DFT results

ScGa2Al3N6 [Cm] was studied in MACE-MPA-0 (machine-learned potential) (remark: without LO-TO splitting), where its highest zone-center phonon equals 716 cm-1.
Within GGA-PBE, CuPt-ordered In0.5Ga0.5As [R3m] (+0.5% biaxial strain in the (0001) plane) is found to have a lattice constant a of 4.242 Å, a lattice constant c of 20.68 Å, a density of 5.169 g/cm³, a mean distance to the nearest neighbour of 2.542 Å, a shortest distance from Ga to its first shell of neighbours of 2.484 Å and a longest distance from Ga to its first shell of neighbours of 2.566 Å.
Rb2MnFe3F10 [P-1] was studied in PBE+U, where its lattice constant a equals 6.578 Å, its lattice constant b equals 7.276 Å and its lattice constant c equals 7.480 Å.
Mg2TiSn3O10 [Cm] (+0.75% biaxial strain in the (001) plane) was studied in LDA, where its volume equals 12.5 Å³/atom.
Within GGA-PBE, a sheet of Sc2Te3 (+2% uniaxial strain along a shortest lattice vector, other dimensions held) is found to have an ionization potential of 5.35 eV.
Ca (calcium) [P63/mmc] was studied in GGA-PBEsol, where its density equals 1.636 g/cm³, its mean distance to the nearest neighbour equals 3.840 Å, its lattice constant a equals 3.840 Å, its lattice constant c equals 12.74 Å and its mean distance from the Ca site to its 12 nearest neighbours equals 3.860 Å. Experiment gives Ca (fc cubic, Fm-3m) a density of 1.55 g/cm³ (293 K).
Within GGA-PBE, MnAl4 [Im-3m] (remark: doubtful) is found to have a density of states within about 0.4 eV of the Fermi level of 0.443 states/eV per atom.
Co2Pt3PdNi2 [Pmm2] (-1% biaxial strain in the (100) plane) was studied in MACE-MPA-0 (machine-learned potential), where its energy relative to the unstrained cell equals 2.362 meV/atom and its mean in-plane stress, positive in tension equals -2.874 GPa.
HfSn3O8 [C2/m] was studied in r2SCANh, where its theoretical smallest direct gap equals 3.278 eV.
tetragonal ZrOS [P4/nmm] was studied in GGA-PBEsol, where its lowest optical phonon at the zone centre (negative if imaginary) equals 169.3 cm⁻¹.
Within GGA-PBEsol, a sheet of NiCl2 is found to have an ionization potential of 6.30 eV.
LiLaPCl [R3m] was studied in PBE+D3(BJ), where its volume equals 23.8 Å³/atom.
Within Stillinger-Weber (force field), a free-standing 2D crystal of ordered W0.5Mo0.5Se2 (+1% biaxial strain in its plane) (remark: without LO-TO splitting) is found to have a highest zone-center phonon of 392 cm-1.
Cs2In2Br3F3 [R3m] (+3.6% biaxial strain in the (0001) plane, other dimensions held) was studied in GGA-PBE, where its theoretical band gap equals 2.56 eV.
rock-salt NaF [Fm-3m] (-2% biaxial strain in the (111) plane) was studied in PBE0@PBE, where its theoretical smallest direct gap equals 9.150 eV. When unstrained NaF (Fm-3m) is measured, the band gap is 11.5 eV (approximate value).
Within LAK, SiC (silicon carbide) [P-6m2] is found to have an electron effective mass of 0.45 m_e. Experiment gives SiC (6H, P63mc) an electron mass of 0.61 m_e.
Within MACE-MPA-0 (machine-learned potential), NaO (sodium peroxide) [P-62m] is found to have a volume of 13.3 Å³/atom. Experiment gives it a volume of 12.40 Å³/atom (diffraction).
Within WC, ilmenite-type lithium niobate [R-3] is found to have a theoretical band gap of 3.97 eV. In the lab, LiNbO3 (R3c) shows an optical gap of 3.95 eV (taking the gap as indirect, at an unstated temperature, by optical absorption, on a near-stoichiometric single crystal).
Within r²SCAN, AlNO4 [P3121] (+3% shear strain between [0001] and [1-100]) is found to have an energy relative to the unstrained cell of 1.357 meV/atom and a shear stress of 1.441 GPa.
Within AM05, ordered Cd0.5Zn0.5S [P3m1] (+1.2% biaxial strain in the (0001) plane) is found to have an energy relative to the unstrained cell of 1.769 meV/atom and a mean in-plane stress, positive in tension of 1.330 GPa.
rhombohedral cesium germanium iodide was studied in GGA-PBE, where its density equals 4.307 g/cm³, its mean distance to the nearest neighbour equals 3.086 Å, its lattice constant a equals 8.500 Å, its lattice constant c equals 10.84 Å and its mean distance from the I site to its first shell of neighbours equals 2.795 Å. In the lab, it shows a = 8.358, c = 10.61 Å (293 K, diffraction).
Within GGA-PBE, cubic double perovskite Sr2ZnMoO6 (-3% biaxial strain in the (110) plane) (remark: doubtful) is found to have an electron effective mass of 1.52 m_e.
Mn2AsBr [P3m1] (at 4 GPa) was studied in r2SCAN+rVV10, where its density of states at the Fermi level equals 0.380 states/eV per atom, its mean Fermi velocity equals 2.564 10⁵ m/s and its largest spin moment on one atom equals 3.786 μB.
CuAu-I Ga0.5Al0.5As was studied in GGA-PBE, where its volume equals 23.7 Å³/atom.
Within PET-OMAD-S (machine-learned potential), ScAlN2 [R-3m] (remark: without LO-TO splitting) is found to have a highest zone-center phonon of 675 cm-1.
Within WC, bcc Fe [Im-3m] (+3% biaxial strain in the (001) plane) (remark: doubtful) is found to have a mean in-plane stress, positive in tension of 8.732 GPa.
Within AM05, Pt2PdNiSi4 [Pm] (-1.5% biaxial strain in the (010) plane, other dimensions held) is found to have a density of states within about 0.2 eV of the Fermi level of 0.245 states/eV per atom.
ordered W0.5Mo0.5S2 [Pm] (+1.5% biaxial strain in the (001) plane) was studied in LDA, where its electron effective mass equals 0.59 m_e.
Within SevenNet-l3i5 (machine-learned potential), ordered Ba0.5Ca0.5Al3.5Ga0.5 [P2] (-1% biaxial strain in the (010) plane) is found to have an energy relative to the unstrained cell of 0.987 meV/atom and a mean in-plane stress, positive in tension of -0.703 GPa.
ordered W0.5Mo0.5S1.25Te0.75 [Cm] (+1.5% biaxial strain in the (010) plane) was studied in PBE+D3(BJ), where its hole mass (harmonic mean over directions) equals 1.210 m_e, its energy relative to the unstrained cell equals 3.152 meV/atom and its mean in-plane stress, positive in tension equals 1.695 GPa.
Within GGA-PBEsol, BaMg2P2 [P-3m1] (+2.25% biaxial strain in the (0001) plane) is found to have a volume of 25.3 Å³/atom.
Within GGA-PBE, rutile tin dioxide [P42/mnm] is found to have a volume of 12.6 Å³/atom. When SnO2 (P42/mnm) is measured, the volume is 11.92 Å³/atom (diffraction).